{"compound": "zinc-blende GaSb", "space_group": "F-43m", "system": "+3.6% shear strain between [001] and [110]", "expt.": "unstrained GaSb (zinc blende, F-43m): highest zone-centre phonon 225.6 cm⁻¹ (Raman scattering)", "method": "PET-MAD-S 1.6 (machine-learned potential)", "remark": "without LO-TO splitting", "highest-frequency Γ mode without LO–TO splitting [cm^-1]": 226}
{"compound": "Ta2Pd3Ag", "space_group": "P4mm", "method": "DFT (PBEsol)", "remark": "without LO-TO splitting", "highest-frequency Γ mode without LO–TO splitting [cm^-1]": 207}
{"compound": "rhombohedral magnesium thioaluminate (MgAl₂S₄)", "space_group": "R3̄m, #166", "method": "HSE06+D3(BJ)", "remark": "without LO-TO splitting", "highest-frequency Γ mode without LO–TO splitting [cm^-1]": 614}
{"compound": "rhombohedral InGa₄N₂As₃", "space_group": "R3m, #160", "system": "external pressure of 6 GPa", "method": "PET-OMAD-S (machine-learned potential)", "remark": "without LO-TO splitting", "highest-frequency Γ mode without LO–TO splitting [cm^-1]": 617}